Ag4PtSe3 (space group P-1) was studied in r2SCAN+rVV10, where its mean atomic volume equals 19.5 Å3/atom.

CuTa4C (space group P-3m1) was studied in r²SCAN, where its mean atomic volume equals 15.4 Å3/atom.

ordered Zr0.5Ti1.5Mn3Cu (space group P3m1) was studied in r²SCAN, where its mean atomic volume equals 15.3 Å3/atom.

Ga2InAuO6 (space group C2/m) was studied in r²SCAN, where its mean atomic volume equals 11.7 Å3/atom.

Sn2Al3F17 (space group C2/m) was studied in r²SCAN, where its mean atomic volume equals 11.6 Å3/atom.

FeRhO6S (space group C2) was studied in r2SCAN+U+rVV10, where its mean atomic volume equals 12.3 Å3/atom.

Ca2Ag2Cs4F11 (space group P4mm) was studied in HSE, where its mean atomic volume equals 20.2 Å3/atom.

Within r2SCAN+U+rVV10, VTa2O7 (space group P21/c) is found to have a mean atomic volume of 11.2 Å3/atom.

Cu3P2O8 (space group P21/c) was studied in r²SCAN, where its mean atomic volume equals 10.5 Å3/atom. In experiments on Cu3P2O8 (P-1), the volume is 10.82 Å³/atom (diffraction).

Within r2SCAN+rVV10, Au2UTe6 (space group C2/m) is found to have a mean atomic volume of 30.3 Å3/atom.

Ti2Co3CuIn2 (space group Pn-3m) was studied in r²SCAN, where its mean atomic volume equals 14.3 Å3/atom.

Co2B2O3Se3 (space group P-1) was studied in r2SCAN+rVV10, where its mean atomic volume equals 14.3 Å3/atom.